Formula  Space group  System  expt.  Method  Remark  Formation energy from the elements [eV atom⁻¹]
Pd₄W  I4/m  -  -  PBEsol  -  -0.13
NbMo2Co3  P-6m2  -  -  RPA@PBEsol  doubtful: it includes the strain energy of another functional's geometry  0.28
Al₂InPSb₂  Imm2  -  -  HSE06  doubtful: it includes the strain energy of another functional's geometry  -0.35
Co4ZrTiSi4  Pmmn  2 + 2 superlattice  -  PET-OMat-S (machine-learned potential)  -  -0.71
ZnHg₅SeSTe₄  P3m1  1 + 1 superlattice  -  LDA  doubtful: it includes the strain energy of another functional's geometry  -0.17
MgCo2In  P4/mmm  -  -  WC  doubtful: it includes the strain energy of another functional's geometry  0.17
Ni6SnSb  P-6m2  1 + 1 superlattice  -  RPA@r2SCAN  -  -0.17
Sc2SeSF2  P21/m  4 + 4 superlattice  -  HSE06  -  -2.84
niobium ditelluride  P6̄m2  -  -  rVV10  -  -0.37
VCoIrSi3  R3m  2 + 2 superlattice  -  SevenNet-0 (machine-learned potential)  -  -0.46
tetragonal silicon disulfide  -  -  SiS2 (Ibam): formation enthalpy -250.6 kJ/mol (298 K)  r2SCAN  -  -0.76
CsRbCd2SbBi  Pma2  2 + 2 superlattice  -  PBEsol  -  -0.36
Au₃InSb  Pmmn  -  -  TM  doubtful: it includes the strain energy of another functional's geometry  -0.05
LaScAg2Cd2P4  P3m1  2 + 2 superlattice  -  BEEF-vdW  -  -0.58
Ag₄CaBaGe₄  P4/nmm  2 + 2 superlattice  -  PET-MAD-S 1.6 (machine-learned potential)  -  -0.33
SnSi₂Ge₂C  Pm  1 + 1 superlattice  -  PBEsol  -  0.34
PtPdSe₄  P2₁/c  1 + 1 superlattice  -  LDA  doubtful: it includes the strain energy of another functional's geometry  -0.28
YLuTa2S8  P2/m  2 + 2 superlattice  -  LDA  doubtful: it includes the strain energy of another functional's geometry  -1.43
TaAs2  C2/m  -  -  MACE-MPA-0 (machine-learned potential)  -  -0.47
TiZrGe  P4/nmm  -  -  rSCAN  doubtful: it includes the strain energy of another functional's geometry  -0.82
TiZrLa₂SiGe  P222  2 + 2 superlattice  -  MACE-MPA-0 (machine-learned potential)  -  -0.62
Al₂PBi  R3̄m  -  -  PBEsol  -  -0.10
tungsten diboride  R3̄m  -  -  r2SCAN  -  -0.33
L12 TiPd3  Pm-3m  -  TiPd3 (P63/mmc): formation enthalpy -260 kJ/mol (powder, direct synthesis calorimetry)  PET-OMAD-S (machine-learned potential)  -  -0.68